DFT results

Compound, Space group, System, experimental value, Functional, Remark, Result
HLaO, R-3m, "O-site N, 1 of 8 replaced", -, HSE06, -, theoretical largest energy gap near the Fermi level 2.109 eV; theoretical energy gap between occupied and unoccupied states 1.493 eV; total spin moment per cell 1 μB; largest local magnetic moment (spin contribution) 0.746 μB
Al2AsIn3Sb4, Imm2, "neutral Sb-on-In antisite (site 3 of 3), cell size N_atoms = 30", -, DD-RSH-CAM, doubtful, theoretical largest energy gap near the Fermi level 0.222 eV
Sr2ScGaO5, Cm, "Pb substituting for Ga, 1 in 4", -, GGA-PBEsol, doubtful: it relaxed to a cell whose proportions differ from the given one's by over 8%, theoretical largest energy gap near the Fermi level 2.030 eV; theoretical energy gap between occupied and unoccupied states 0.157 eV
Pb3SnSe3Te, P4mm, "neutral Pb vacancy (site 2 of 3), 32-atom cell", -, HSE06, -, theoretical largest energy gap near the Fermi level 0.210 eV; theoretical energy gap between occupied and unoccupied states 0.000 eV
O1-NiO2, P-3m1, "Ni-site Be, 1 of 9 replaced", -, r2SCAN+rVV10, -, theoretical largest energy gap near the Fermi level 0.726 eV; theoretical energy gap between occupied and unoccupied states 0.000 eV
CdCu2GeS4, I-42m, "Ge-site Si, 1 of 4 replaced", "undoped CdCu2GeS4 (orthorhombic, Pmn21): band gap 2.05 eV", DD-r2SCANH, -, theoretical largest energy gap near the Fermi level 1.560 eV; theoretical energy gap between occupied and unoccupied states 1.560 eV
BeCu2Br4, I-42m, "Te substituting for Br, 1 in 20", -, GW (G0W0@r2SCAN), -, theoretical largest energy gap near the Fermi level 1.816 eV
AuNaPbSe2, P-1, "neutral native Au interstitial, cell size N_atoms = 30", -, BLYP, -, theoretical largest energy gap near the Fermi level 0.931 eV; theoretical energy gap between occupied and unoccupied states 0.000 eV
CdGaSbSe, R3m, "Cd-site Ag, with 25% silver", -, r²SCAN, -, theoretical largest energy gap near the Fermi level 0.594 eV; theoretical energy gap between occupied and unoccupied states 0.000 eV
AgCsKSb, P21/m, "neutral native Sb interstitial, cell size N_atoms = 32", -, CAM-B3LYP, doubtful, theoretical largest energy gap near the Fermi level 2.822 eV; theoretical energy gap between occupied and unoccupied states 2.822 eV
AuLa2LiO2Te2, P-4m2, "O-site F (site 2 of 2), 1 of 8 replaced", -, r²SCAN, -, theoretical largest energy gap near the Fermi level 1.480 eV; theoretical energy gap between occupied and unoccupied states 0.000 eV
O8Ta2Zn3, C2/c, "O-site H (site 3 of 4), 1 of 16 replaced", "undoped O8Ta2Zn3 (C2/c): band gap 4.5 eV (powder, UV-Vis diffuse reflectance)", DSH, -, theoretical largest energy gap near the Fermi level 3.945 eV; theoretical energy gap between occupied and unoccupied states 2.311 eV; total spin moment per cell 1 μB; largest local magnetic moment (spin contribution) 0.418 μB
Al4As7Ga3, Imm2, -, -, LDA, -, theoretical largest energy gap near the Fermi level 1.119 eV; theoretical energy gap between occupied and unoccupied states 1.119 eV
HP-clinoenstatite MgO3Si, -, "Si-site Ag, 1 of 8 replaced", "undoped MgO3Si (enstatite, Pbca): band gap 8.8 eV (300 K, normal-incidence specular reflectance)", HSE06, -, theoretical largest energy gap near the Fermi level 3.911 eV; theoretical energy gap between occupied and unoccupied states 2.162 eV; total spin moment per cell 1 μB; largest local magnetic moment (spin contribution) 0.725 μB
ordered Hg0.5Zn0.5Te, P1, "neutral Te vacancy defect (site 2 of 6), cell size N_atoms = 24", -, HSE06, -, theoretical largest energy gap near the Fermi level 1.295 eV; theoretical energy gap between occupied and unoccupied states 1.295 eV
Mg2Cd3ZnTe6, Cm, "Li substituting for Mg (site 1 of 2), 16.7% Li", -, HSE06, "doubtful: the k-mesh, or the interpolation on it, may be too coarse", theoretical largest energy gap near the Fermi level 2.070 eV
H6KMg2Rb, P4/mmm, "neutral H vacancy defect (site 2 of 3), cell size N_atoms = 40", -, GGA-PBEsol, -, theoretical largest energy gap near the Fermi level 1.762 eV; theoretical energy gap between occupied and unoccupied states 0.261 eV
CaHfLa2O6, R3, "Hf-site Sb, 1 of 4 replaced", -, r2SCAN0, -, theoretical largest energy gap near the Fermi level 2.999 eV; theoretical energy gap between occupied and unoccupied states 2.382 eV; total spin moment per cell 1 μB; largest local magnetic moment (spin contribution) 0.182 μB
Cl6KLaNa2, R3, -, -, HSE06, -, theoretical largest energy gap near the Fermi level 6.778 eV; theoretical energy gap between occupied and unoccupied states 6.778 eV
OZn, F-43m, -, band gap 3.27 eV (zinc blende), DSH, -, theoretical largest energy gap near the Fermi level 3.524 eV; theoretical energy gap between occupied and unoccupied states 3.524 eV
In7GaP7As, Pm, -, -, HSE06, -, theoretical largest energy gap near the Fermi level 1.278 eV; theoretical energy gap between occupied and unoccupied states 1.278 eV
As2In4PSb, P-42m, "neutral As-on-P antisite, cell size N_atoms = 32", -, PBE0-1/3, -, theoretical largest energy gap near the Fermi level 1.310 eV; theoretical energy gap between occupied and unoccupied states 1.310 eV
AlGa3N2P2, Amm2, -, -, r2SCANh, -, theoretical largest energy gap near the Fermi level 0.444 eV; theoretical energy gap between occupied and unoccupied states 0.444 eV
BaCdFSb, P4/nmm, "Sb-site Si, with 25% silicon", -, r²SCAN, -, theoretical largest energy gap near the Fermi level 0.525 eV; theoretical energy gap between occupied and unoccupied states 0.000 eV
ClEu2H3, P-3m1, "neutral H vacancy defect (12-fold site), cell size N_atoms = 24", -, HSE06, -, theoretical largest energy gap near the Fermi level 0.672 eV; total spin moment per cell 57 μB; largest local magnetic moment (spin contribution) 6.740 μB
Y5Ru2O12, C2/m, "Rh substituting for Ru, 1 in 4", -, HISS, -, theoretical largest energy gap near the Fermi level 2.362 eV; theoretical energy gap between occupied and unoccupied states 2.362 eV; total spin moment per cell 9 μB; largest local magnetic moment (spin contribution) 1.885 μB
Mo3Ni2O8, P63mc, "Ni-site Sb (6-fold site), 1 of 4 replaced", "undoped Mo3Ni2O8 (polar hexagonal A2Mo3O8 (kamiokite type), P63mc): band gap 1.7 eV (single crystal, optical transmittance)", HSE06, "doubtful: the cells may differ in a second way, such as a distortion that only some of them made, so their differences needn't come from the stated change", theoretical largest energy gap near the Fermi level 0.860 eV; theoretical energy gap between occupied and unoccupied states 0.860 eV; largest local magnetic moment (spin contribution) 1.717 μB
HgB4O7, Pmn21, -, -, HSE06, -, theoretical largest energy gap near the Fermi level 4.217 eV; theoretical energy gap between occupied and unoccupied states 3.555 eV
TeZn, F-43m, "Zn-site Zr, 1 of 16 replaced", undoped TeZn (F-43m): band gap 2.39 eV (2 K), r2SCAN+D3(BJ)-ATM, -, theoretical largest energy gap near the Fermi level 1.265 eV; theoretical energy gap between occupied and unoccupied states 0.506 eV
Ga2AlAs2Sb, P3m1, "Si substituting for As (site 1 of 4), 1 in 12", -, HSE06, -, theoretical largest energy gap near the Fermi level 0.440 eV; theoretical energy gap between occupied and unoccupied states 0.000 eV
alpha-PbO, P4/nmm, "Mo substituting for Pb, 1 in 16", "undoped PbO (P4/nmm): band gap 1.94 eV (300 K, optical absorption)", rVV10, "doubtful: the moment doesn't fit the electron count, so bands are partly filled on this k-mesh", theoretical largest energy gap near the Fermi level 1.048 eV; theoretical energy gap between occupied and unoccupied states 0.000 eV
HfVO4, C2/m, "Sc substituting for V, 1 in 6", -, HSE06, -, theoretical largest energy gap near the Fermi level 2.449 eV; theoretical energy gap between occupied and unoccupied states 2.449 eV; total spin moment per cell 4 μB; largest local magnetic moment (spin contribution) 0.795 μB